First-principles data

We ran DFT-LDA on ScPtCuIn (space group F-43m) and found that its average volume per atom is 16.1 Å3/atom.
When MgNi2O3 (space group Immm) is calculated with HSE (remark: not the ground state), the average volume per atom is 9.2 Å3/atom.
When RbAmO2F2 (space group R-3m) is calculated with GGA-PBEsol, the average volume per atom is 17.0 Å3/atom.
When tetragonal Hf4NiAs (space group P4/mcc, no. 124) is calculated with BEEF-vdW, the average volume per atom is 18.8 Å3/atom.
We ran MS-PBEl on tetragonal TiNiAl2 (space group P4/mmm, no. 123) and found that its average volume per atom is 14.0 Å3/atom.
When tetragonal WCrO6 (space group P4/nmm, no. 129) is calculated with r²SCAN, the average volume per atom is 14.0 Å3/atom.
When chalcopyrite CuGaTe2 is calculated with PET-OMAD-S (machine-learned potential), the average volume per atom is 26.9 Å3/atom.
We ran r²SCAN+D3(BJ) on orthorhombic CH4N2O (space group P21212, no. 18) (under 2 GPa pressure) and found that its average volume per atom is 7.2 Å3/atom.
When TiVN2 (space group C2/m) (+0.75% uniaxial strain along [001]) is calculated with WC, the average volume per atom is 9.1 Å3/atom.
We ran WC on cubic KSbF6 (space group Fm-3m, no. 225) and found that its average volume per atom is 23.7 Å3/atom.
We ran HSE06+D3(BJ) on triclinic C52H32N6 (space group P-1, no. 2) (under 1 GPa pressure) (remark: doubtful: the cell isn't fully relaxed) and found that its average volume per atom is 9.5 Å3/atom. As measured, C52H32N6 (P-1) at ambient pressure has a volume of 10.63 Å³/atom (295 K, diffraction).
We ran r²SCAN on SrCa3SiGe (space group P1) and found that its average volume per atom is 29.2 Å3/atom.
We ran MACE-MPA-0 (machine-learned potential) on rhombohedral Hf2Nb2WC5 (space group R3m, no. 160) (under 1.5 GPa pressure) and found that its average volume per atom is 11.5 Å3/atom.
We ran mBEEF on tetragonal CsBe4As3 (space group P4/mmm, no. 123) (+1.5% uniaxial deformation along [001]) and found that its average volume per atom is 19.2 Å3/atom.
We ran r²SCAN on Cu2HgSiO4 (space group Pmn21) and found that its average volume per atom is 12.0 Å3/atom.
We ran optB88-vdW on wurtzite ZnTe and found that its average volume per atom is 30.0 Å3/atom. When it is measured, the volume is 27.59 Å³/atom (diffraction).
We ran GGA-PBEsol on Zr2Nb2FeCo (space group P4212) and found that its average volume per atom is 16.3 Å3/atom.
When monoclinic VReSe4 (space group Cm, no. 8) (under 4 GPa pressure) is calculated with r²SCAN+rVV10, the average volume per atom is 18.8 Å3/atom.
When tetragonal FeCo8 (space group I4/mmm, no. 139) (+2% uniaxial deformation along [100]) is calculated with GGA-PBEsol, the average volume per atom is 10.6 Å3/atom.
When trigonal TeSbCl (space group P3m1, no. 156) is calculated with MACE-MPA-0+D3(BJ) (machine-learned potential), the average volume per atom is 32.0 Å3/atom.
When rhombohedral CaNi4Sb2 (space group R-3m, no. 166) is calculated with r²SCAN, the average volume per atom is 17.1 Å3/atom.
We ran LAK on delta-TaN (space group Fm-3m, no. 225) and found that its average volume per atom is 10.9 Å3/atom. In the lab, TaN (P6/mmm) shows a volume of 11.28 Å³/atom (diffraction).
When BaZnGa2In (space group I-4m2) is calculated with SOGGA, the average volume per atom is 22.6 Å3/atom.
We ran MACE-MPA-0 (machine-learned potential) on orthorhombic MnFe6Ge6 (space group Immm, no. 71) and found that its average volume per atom is 13.6 Å3/atom.